DFT-LDA gives InGaTe$_{2}$ (#187) a calculated minimum direct energy gap of 0.178 eV.
rev-vdW-DF2 predicts that SnWSe$_{4}$ (#10) (remark: doubtful) has a lattice parameter a of 5.798 angstrom.
DFT-LDA predicts that Ga$_{2}$AlN$_{3}$ (#186) has a formation energy from the elements of -1.08 eV per atom.
PET-OMAD-S+D3(BJ) (machine-learned potential) predicts that chalcopyrite ZnSnP$_{2}$ has a V/N of 21.6 A^3/atom.
DFT (PBEsol) predicts that ScSn$_{2}$ (#227) (remark: without LO-TO splitting) has an ω$_{max}$(Γ) of 215 cm^-1.
r2SCAN+D3(BJ) predicts that Al$_{4}$Se$_{3}$S (#156) has a V/N of 24.1 A^3/atom.
PET-OMat-S (machine-learned potential) gives Be$_{3}$Cu (#12) (under biaxial strain of -3% in the (010) plane) a V/N of 8.7 A^3/atom.
MS2 gives cubic LaAlO$_{3}$ (#221) a calculated electronic band gap of 3.68 eV. Measurements on LaAlO3 (perovskite) find a band gap of 5.6 eV (d-state bandgap).
DFT (PBEsol) gives HfVO$_{4}$ (#31) a formation energy from the elements of -2.85 eV per atom.
DFT-LDA predicts that W6AlSi (Pm-3) (remark: doubtful: it includes the strain energy of another functional's geometry) has a formation energy from the elements of -0.07 eV per atom.
DFT (PBE) gives FeCoNi$_{2}$ (#25) (under uniaxial strain of +1% in the [001] direction) a longest Ni bond length in the first coordination shell of 2.618 angstrom and an average transverse strain of -0.293 %.
r2SCAN meta-GGA gives NiSi2 (Fm-3m) (-3% uniaxial strain along [001]) a V/N of 12.9 A^3/atom. Measurements on unstrained NiSi2 (Fm-3m) find a volume of 13.17 Å³/atom (diffraction).
DFT (PBE) gives ZrTiSi2O8 (P3) a V/N of 19.8 A^3/atom.
DFT (PBE) gives NaAg2 (Fd-3m) a lattice parameter a of 8.017 angstrom, a density of 6.154 g/cm^3 and an average nearest-neighbour interatomic distance of 2.998 angstrom. In experiments on NaAg2 (Fd-3m), a = 7.95 Å (quoted from Feschotte and Spitz).
r2SCAN meta-GGA predicts that Ba$_{2}$TiNbO$_{6}$ (#123) has a N(E) within ~0.2 eV of E$_{F}$ of 0.213 states/eV per atom.
PET-OMAD-S (machine-learned potential) gives TiMo$_{3}$Ge$_{8}$ (#6) (under uniaxial strain of -1% in the [100] direction) an elastic strain energy of 0.991 meV atom⁻¹ and a uniaxial stress (+ tensile, − compressive) of -2.029 GPa.